First-principles data

formula, space group, theory, remark, computed electronic band gap [eV], measured
rhombohedral IrNaS2, R-3m, WC, -, 0.93, -
orthorhombic BHf4N, Cmmm, HISS+SOC, -, 0.00, -
rhombohedral Pb2S3SeSn2, R-3m, MS2, -, 0.00, -
tetragonal Mg6SrY, P4/mmm, HSE06, -, 0.00, -
triclinic Cu3Nb2O8, P-1, HSE12s, not the ground state, 4.12, "Cu3Nb2O8 (P-1): band gap = 2.5 eV (film, 145 nm, 295 K, UV-vis absorption edge)"
tetragonal CaPd2Ti, P4/mmm, HSE06, -, 0.00, -
orthorhombic BHg2KS2Se2, Pmn2_1, HSE06, doubtful, 0.64, -
orthorhombic C3Hf2NNb2, Pmmm, MS-PBEl, -, 0.00, -